[r2SCAN+SOC] monoclinic Pd-Ga compound Pd₂Ga (C2/m): atomic volume = 14.7 Å^3/atom; vs experimental value: Pd2Ga (Pnma): volume 14.43 Å³/atom (295 K, diffraction)
[PET-MAD-S 1.6 (machine-learned potential)] hexagonal Mg-Pd-Ga-Al compound Mg₄Pd₂GaAl (P6̄2m): atomic volume = 17.8 Å^3/atom
[HSE06+D3(BJ)] monoclinic C₂H₈N₄O₃ (P2₁/c), pressurized to 2 GPa: atomic volume = 7.8 Å^3/atom; vs experimental value: C2H8N4O3 (P21/c) at ambient pressure: volume 8.65 Å³/atom (293 K, diffraction)
[DFT-r2SCAN] rhombohedral Na₃InCl₆ (sodium indium chloride) (R3): atomic volume = 24.9 Å^3/atom
[SevenNet-0 (machine-learned potential)] rhombohedral Ga₃PO₇ (R3m): atomic volume = 11.5 Å^3/atom; vs experimental value: volume 11.06 Å³/atom (293 K, diffraction)
[CHGNet 0.3.0 (machine-learned potential)] trigonal LiCuVF₆ (lithium copper vanadium fluoride) (P312): atomic volume = 11.1 Å^3/atom
[DFT-r2SCAN] trigonal Ta₃Si₅C₈ (P3m1): atomic volume = 11.8 Å^3/atom
[r2SCAN+rVV10] cubic Ni₄AgSe₈ (nickel silver selenide) (F4̄3m): atomic volume = 19.9 Å^3/atom
[rVV10] Zr2InN (P63/mmc): atomic volume = 17.9 Å^3/atom
[DFT-r2SCAN] rhombohedral Ga₅Al₂P₄Sb₃ (R3m): atomic volume = 24.0 Å^3/atom
[MACE-MPA-0 (machine-learned potential)] triclinic Cr₂VNb₂N₅ (chromium vanadium niobium nitride) (P1), ordered Cm structure: atomic volume = 9.7 Å^3/atom
[HSE06+D3] triclinic Nb₂O₅ (niobium oxide) (P1̄), pressurized to 8 GPa: atomic volume = 10.5 Å^3/atom; vs experimental value: Nb2O5 (C2/c) at ambient pressure: volume 11.91 Å³/atom (diffraction)
[PET-OMAD-S (machine-learned potential)] Cs2Cd2PBi (P4mm): atomic volume = 32.6 Å^3/atom
[rVV10] triclinic C₁₂H₄N₂Te₂ (P1̄): atomic volume = 13.8 Å^3/atom
[DFT-PBEsol] rhombohedral Cd-Zn-Ga compound Cd₂Zn₃Ga₃ (R32), +2% isotropic strain within the (0001) plane: atomic volume = 17.6 Å^3/atom
[DFT-PBEsol] tetragonal Co-Ag-Al compound Co₄AgAl₅ (P4/mmm): atomic volume = 12.2 Å^3/atom
[MACE-MPA-0 (machine-learned potential)] Zr6MnAu (Fmmm): atomic volume = 21.0 Å^3/atom
[DFT-r2SCAN] CoCu (Pm-3m), at 10 GPa: atomic volume = 10.6 Å^3/atom
[HSE06+D3] monoclinic C₁₂H₁₄N₄O₂ (P2₁/c), pressurized to 1.5 GPa: atomic volume = 8.1 Å^3/atom; vs experimental value: C12H14N4O2 (P21/c) at ambient pressure: volume 9.33 Å³/atom (288 K, diffraction)
[PET-MAD-S 1.6 (machine-learned potential)] orthorhombic ordered Be₂Hf₀.₂₅Zr₀.₇₅ (Fmmm): atomic volume = 13.5 Å^3/atom
[DFT-PBEsol] tetragonal Co-Ni-Ag compound CoNi₁₂Ag₃ (P4/mmm): atomic volume = 11.5 Å^3/atom
[DFT-PBEsol] rhombohedral In₄Al₃N₄Sb₃ (R3m): atomic volume = 19.6 Å^3/atom
[r2SCAN-L] monoclinic ordered Si₀.₅Ge₀.₂₅Sn₀.₂₅ (P2/m): atomic volume = 24.2 Å^3/atom
[SevenNet-0 (machine-learned potential)] KIrS2 (P-3m1): atomic volume = 21.2 Å^3/atom
[GAM] tetragonal Ta-Mo-Pt compound Ta₂MoPt (P4/mmm): atomic volume = 16.9 Å^3/atom
[HSEsol+SOC] tetragonal Cr-Sn compound Cr₄Sn (I4/m): atomic volume = 12.5 Å^3/atom
[GFN1-xTB (tight binding)] Si2CN4 (Aea2), -1.5% biaxial strain in the (010) plane: atomic volume = 14.0 Å^3/atom
[SevenNet-l3i5+D3(BJ) (machine-learned potential)] geikielite (MgTiO₃), uniaxially strained by -1.5% along [0001]: atomic volume = 10.2 Å^3/atom; vs experimental value: unstrained MgTiO3 (R-3): volume 10.25 Å³/atom (diffraction)
[MACE-MPA-0 (machine-learned potential)] Ge3Si2C (P3m1): atomic volume = 18.4 Å^3/atom
[SevenNet-0 (machine-learned potential)] orthorhombic Sr₂CrF₆ (strontium chromium fluoride) (Cmce): atomic volume = 15.8 Å^3/atom
[DFT-PBEsol] vacancy-ordered double perovskite Rb₂SeBr₆, uniaxially strained by +2.4% along [111]: atomic volume = 32.3 Å^3/atom
[optB88-vdW] zinc-blende CdS (F4̄3m), uniaxially strained by +2% along [110]: atomic volume = 26.6 Å^3/atom; vs experimental value: unstrained CdS (F-43m): volume 24.81 Å³/atom (diffraction)